Benchmark for NaFe3(PO4)3 (C2/c)

Volume: experiment: 11.54 Å³/atom (diffraction) | calculated: r2SCAN+U 11.16 Å³/atom